DFT results

Cs3Bi2Br9 perovskite by BEEF-vdW => calculated bandgap 2.69 eV; vs lab value: band gap = 2.54 eV (undoped)
cubic BaSnO3 by DFT (r2SCAN) => cell parameter a 4.131 angstrom; vs lab value: a = 4.112 Å (cubic perovskite)
LaB6 in Pm-3m by BLYP => calculated bandgap 0.00 eV
Co2TiSi in Fm-3m by RPBE => mean atomic volume 12.2 Å³/atom
alpha-Ti3AlC2 by BLYP => shear modulus (isotropic average) 114 GPa, Young's modulus (isotropic average) 271 GPa, aggregate Poisson's ratio 0.184, second-order elastic constant C11 324 GPa, second-order elastic constant C12 69.5 GPa, second-order elastic constant C13 60.0 GPa; vs lab value: shear modulus = 124 GPa (295 K, pulse-echo ultrasound), Young's modulus = 297 GPa, Poisson's ratio = 0.2
VAu2 in Cmcm by revPBE+D3 (remark: in its own antiferromagnetic order) => magnetic moment 0.00 μ_B/atom
cubic SrTiO3 by r²SCANh => highest Γ phonon frequency (with NAC) 787 cm⁻¹
LaVO4 in P21/c by revTPSS => cell parameter a 6.706 angstrom, unit cell dimension b 7.292 angstrom, unit cell dimension c 8.393 angstrom, ∠(a, c) 125.56 deg; vs lab value: b = 7.276, c = 6.717 Å (monoclinic monazite, 300 K, P21/n setting, powder XRD, on the paper's own axes)
spinel CdSc2S4 by r²SCAN+D3 => mean atomic volume 22.0 Å³/atom
rocksalt ZrN by revTPSS => bulk elastic modulus 262 GPa; vs lab value: bulk modulus = 249 GPa (cubic rocksalt)
Cs2SnP2Se6 in P21/c by r²SCAN+D4 => cell parameter a 10.136 angstrom, unit cell dimension b 12.876 angstrom, unit cell dimension c 11.361 angstrom, ∠(a, c) 94.36 deg
HgCl2 in Pnma, on the r2SCAN+rVV10 structure by QSGW => calculated direct gap Eg^dir 6.08 eV; vs lab value: band gap = 4.4 eV
ordoñezite (ZnSb2O6), r2SCAN-optimized structure by LC-ωPBE => calculated bandgap 8.17 eV; vs lab value: band gap = 3.38 eV (tri-rutile, single crystal, optical absorption)
Pd2ZrGa in Fm-3m by PET-OMATPES (a learned potential that was trained on r²SCAN), at its own relaxed structure and not DFT's => formation energy from the elements -0.75 eV atom⁻¹
rock-salt CaO in Fm-3m by vdW-DF-cx => Γ-point TO mode frequency 281 cm⁻¹; vs lab value: zone-centre TO phonon = 300 cm⁻¹ (infrared)
Li(H2SeO3)(HSeO3) in Pc, r2SCAN-optimized structure by DD-r²SCANH with spin-orbit coupling => calculated bandgap 7.60 eV; vs lab value: optical gap = 4.9 eV (single crystal, 293 K, optical absorption edge)
monoclinic Ga2S3 in Cc by DFT (PBE) (remark: without LO-TO splitting) => highest Γ-point phonon frequency 383 cm⁻¹; vs lab value: highest zone-centre phonon = 407 cm⁻¹ (powder, Raman scattering)
Rb3Nb2AsSe11 in Cc by rev-vdW-DF2 => mean atomic volume 29.0 Å³/atom; vs lab value: volume = 29.12 Å³/atom (diffraction)
gurimite (Ba3V2O8) by revPBE+D3 (remark: the highest of several in any direction) => longitudinal-optical (LO) phonon frequency at the Brillouin zone center 908 cm⁻¹
RbBO2 in R-3c by RPBE => mean atomic volume 18.7 Å³/atom; vs lab value: volume = 16.12 Å³/atom (293 K, diffraction)
tetragonal ZrO2 by hybrid DFT (HSE06) => electronic dielectric constant 4.74; vs lab value: electronic permittivity = 4.9 (tetragonal, orientation average)
rutile GeO2 in P42/mnm by r²SCAN+D4 => mean atomic volume 9.2 Å³/atom; vs lab value: volume = 9.22 Å³/atom (diffraction)
zincblende BP in F-43m by DFT (PBEsol) => cell parameter a 4.520 angstrom; vs lab value: a = 4.538 Å (zinc blende, single crystal, 100 K, single-crystal XRD)
mullite-type PbAlO(BO3) by r²SCAN0 => cell parameter a 7.044 angstrom, unit cell dimension b 5.706 angstrom, unit cell dimension c 7.953 angstrom; vs lab value: a = 6.921, b = 5.713, c = 8.021 Å (diffraction, on the paper's own axes)